First-principles data

crystal, space group, system, method, remark, result, measured
tetragonal ordered Cs0.25K0.25Rb0.5MgP, "I4mm, No. 107", -1% biaxial strain parallel to (100), PBE0, -, calculated band gap 3.00 eV, -
K2HgSiSe4, I-42m, +2.4% uniaxial strain along [001], DFT-LDA, -, "energy relative to the unstrained cell 2.983 meV/atom; uniaxial stress, positive in tension 1.752 GPa", -
tetragonal ordered In0.25Ga0.5Al0.25As, "P-42m, No. 111", -, HSE06 hybrid DFT, without LO-TO splitting, highest zone-center phonon 354 cm-1, -
orthorhombic ordered Mg0.5Cd0.5S0.75Te0.25, "Cmmm, No. 65", -, DFT (PBEsol), without LO-TO splitting, highest zone-center phonon 256 cm-1, -
monoclinic Sn2HfGeN4, "Cm, No. 8", +2% uniaxial strain parallel to [010], r2SCAN meta-GGA, -, lowest optical phonon at the zone centre (negative if imaginary) 83.64 cm⁻¹; mean electronic relative permittivity 8.534; long-wavelength refractive index (mean over directions) 2.921, -
monoclinic Tl2PbBr2I2, "C2/m, No. 12", -, DFT (PBEsol), -, electron effective mass 0.41 m_e, -
ferroselite (FeSe2), -, +1% biaxial strain parallel to (010), PET-OMAD-S (machine-learned potential), -, volume 16.1 Å³/atom, "unstrained FeSe2 (Pnnm): volume = 16.52 Å³/atom (198 K, diffraction)"
orthorhombic V5Mo3, "Pmm2, No. 25", -, r2SCAN meta-GGA, -, electron-phonon coupling constant λ 0.665; electrons' mean free path at 300 K 4.383 nm, -
tetragonal Cu2PtNiAl2, "P4mm, No. 99", -, r2SCAN meta-GGA, -, calculated band gap 0.00 eV, -
tetragonal ordered Zn0.5Cd0.5Te, "P-4m2, No. 115", -, bond-order (force field), -, volume 30.6 Å³/atom, -
monoclinic Al3Tl2P3S3, "Pm, No. 6", -, r2SCAN meta-GGA, -, calculated smallest direct gap 1.387 eV, -
monoclinic ordered AlSb0.25As0.75, "P21, No. 4", -, MS1, -, formation energy -0.33 eV/atom, -
rhombohedral YInSe2, "R-3m, No. 166", -, HSE06 hybrid DFT, -, calculated smallest direct gap 2.012 eV, -
CaLu2Ru, P4/mmm, -, DFT (PBEsol), -, lowest optical phonon at the zone centre (negative if imaginary) 66.85 cm⁻¹; resistivity from phonons at 300 K (in the basal plane) 15.79 μΩ cm; resistivity from phonons at 300 K (along c) 10.26 μΩ cm; electron-phonon coupling constant λ 0.103; electrons' mean free path at 300 K 19.45 nm, -
tetragonal ordered SnS0.2Se0.6Te0.2, "I4mm, No. 107", -, r2SCAN meta-GGA, -, density 5.793 g/cm³; mean distance to the nearest neighbour 2.816 Å; lattice constant a 4.291 Å; lattice constant c 30.83 Å; mean distance from the Sn site to its 6 nearest neighbours 3.060 Å, -
InGaSTe, P1, -, rVV10, -, calculated band gap 0.35 eV, -